{"formula": "Ni5Au2", "sg": "C2/m, no. 12", "case": "-3% equibiaxial strain in (001), other strain components zero", "xc": "EAM (force field)", "strain energy [meV per atom]": 25.06, "average in-plane stress (σxx + σyy)/2 (tensile > 0) [GPa]": -11.81}
{"formula": "Lu2CoZrO6", "sg": "Fm-3m, no. 225", "xc": "r2SCAN+rVV10", "N(E) within ~0.2 eV of EF [states/eV per atom]": 0.428, "spin polarization near the Fermi level [%]": -97.16, "maximum site-projected spin moment [Bohr magnetons]": 2.558}
{"formula": "C", "sg": "Fmmm", "case": "-1% uniaxial strain along [100]", "xc": "optB88-vdW", "remark": "without LO-TO splitting", "highest optical phonon frequency at Γ [cm-1]": 1581, "experiment": "C (Fmmm): highest zone-centre phonon 1584 cm⁻¹ (nanostructure, Raman)"}
{"formula": "WV3O8", "sg": "Pmmm, no. 47", "xc": "DFT-PBE", "atomic volume [Å3/atom]": 10.5}
{"formula": "Co3PtSi4", "sg": "R3, no. 146", "xc": "MACE-MPA-0 (machine-learned potential)", "lowest zone-center optical phonon frequency (negative if imaginary) [cm-1]": 102.5}
{"formula": "YHg", "sg": "Pm-3m, no. 221", "xc": "DFT-PBE", "bulk modulus [GPa]": 66}
{"formula": "ZrV3N4", "sg": "Pm-3m, no. 221", "case": "cell parameters taken from Hf3ZrN4", "xc": "DFT-PBEsol", "N(E) within ~0.2 eV of EF [states/eV per atom]": 1.102, "spin polarization near the Fermi level [%]": 62.01, "Hill-averaged shear modulus GH [GPa]": 73.67, "aggregate Young's modulus Y (VRH) [GPa]": 170.4, "elastic modulus C11 [GPa]": 156.4, "elastic modulus C12 [GPa]": 45.73}
{"formula": "NaAg2", "sg": "Fd-3m", "xc": "DFT (LDA)", "atomic volume [Å3/atom]": 19.2, "experiment": "volume 20.72 Å³/atom (diffraction)"}
{"formula": "YSc2InN4", "sg": "P4mm, no. 99", "case": "(001)-plane biaxial strain: -1.5%", "xc": "PET-MAD-S 1.6 (machine-learned potential)", "remark": "without LO-TO splitting", "highest optical phonon frequency at Γ [cm-1]": 593}
{"formula": "HfTiGe2", "sg": "Cmmm, no. 65", "xc": "DFT-PBEsol", "theoretical bandgap energy [eV]": 0.00}
{"formula": "hexagonal La2O3", "sg": "P-3m1", "case": "+3% biaxial strain in the (0001) plane, other dimensions held", "xc": "DFT-PBE", "conduction-band effective mass [m₀]": 1.40}
{"formula": "GaAlAsSb", "sg": "P3m1, no. 156", "xc": "PET-MAD-S 1.6 (machine-learned potential)", "bulk modulus [GPa]": 56}